| compound | symmetry | case | theory | cell volume per atom [Å3/atom] | experiment |
|---|---|---|---|---|---|
| hexagonal Hf6MnAsP | No. 174 | AFM, alternating (0001) planes | GGA-PBEsol | 17.8 | - |
| triclinic NiPtAg12 | No. 2 | - | EAM (force field) | 16.4 | - |
| tetragonal CuGa2PSe2 | No. 119 | - | DFT-LDA | 20.6 | - |
| trigonal BaFeSbO6 | No. 149 | AFM, alternating (10-11) planes | GGA-PBEsol | 14.5 | - |
| tetragonal CrCo8 | No. 139 | +0.8% [100] uniaxial strain | MEAM (force field) | 11.1 | - |
| Ag3In2Sn3 | R-3m | - | r²SCAN | 23.2 | - |
| α-cristobalite germanium dioxide | No. 92 | - | PET-OMAD-S (machine-learned potential) | 14.8 | GeO2 (P42/mnm): volume 9.26 Å³/atom (diffraction) |
| La6CuPdAl6Si4 | P-62m | - | r²SCAN | 22.2 | - |
| orthorhombic Fe2CoB2 | No. 71 | 5 GPa | GGA-PBEsol | 8.2 | - |
| orthorhombic LiGaSnSe4 | No. 39 | - | r²SCAN | 26.6 | - |
| Ag5FCl4 | I4/mmm | - | r²SCAN | 21.3 | - |
| tetragonal ZrTaRu2 | No. 123 | +1.2% [100] uniaxial strain | SCAN+rVV10 | 16.4 | - |